Simulation summary

crystal & symmetry & case & theory & remark & result & observed \\
\hline
tetragonal Ni$_{2}$B (dinickel boride) & I4/mcm & - & optB88-vdW & - & volume 9 Å³ per atom & volume = 8.82 Å³/atom (diffraction) \\
cubic MgS (magnesium monosulfide) & F$\bar{4}$3m & - & rev-vdW-DF2 & - & volume 23 Å³ per atom & MgS (Fm-3m): volume = 17.61 Å³/atom (diffraction) \\
CeCoIn5 & P4/mmm & - & PBEsol & - & net magnetic moment 0.1 μB per atom & - \\
CaC2-type potassium hyperoxide & - & - & RPBE & - & net magnetic moment 0.3 μB per atom & - \\
orthorhombic lanthanum scandium oxide & Pnma & - & AM05 & - & volume 13 Å³ per atom & volume = 13.31 Å³/atom (diffraction) \\
filled skutterudite CeOs$_{4}$P$_{12}$ & - & - & r2SCAN & - & spin moment of Ce 0.56 μB & - \\
orthorhombic RbY(TeO$_{3}$)$_{2}$ & Pnma & on the r2SCAN structure & LAK & - & calculated band gap 3.6 eV & - \\
grossular garnet Ca$_{3}$Al$_{2}$Si$_{3}$O$_{12}$ & - & - & AM05 & - & bulk modulus 158 GPa & bulk modulus = 167.8 GPa (grossular garnet, 300 K, adiabatic) \\
orthorhombic BaY$_{2}$ZnO$_{5}$ & Pnma & - & r²SCAN+D4 & - & static dielectric constant 19 & static permittivity = 15.4 (ceramic, at 10 GHz) \\
pyrite FeS2 & Pa-3 & - & r²SCAN+D3 & of the electrons alone, at long wavelengths & refractive index 3.89; birefringence 0.000 & refractive index = 2.5 (pyrite type, at 496 nm) \\
filled skutterudite LaFe$_{4}$Sb$_{12}$ & - & - & RPBE & - & formation energy -0.2 eV per atom & - \\
cubic Li$_{2}$ZnGe & F$\bar{4}$3m & on the r2SCAN structure & G0W0@HSE06 & - & calculated band gap 0.5 eV & - \\